Compound; Symmetry; Functional; Largest driving force per Mn atom to decompose in water at pH 14 from 0.6 to 1.5 V [eV]
rhombohedral Mn3Ca2O8; R-3m, rhombohedral; derived from a Pourbaix diagram (r²SCAN+rVV10, with tabulated energies of ions and oxides); 0.69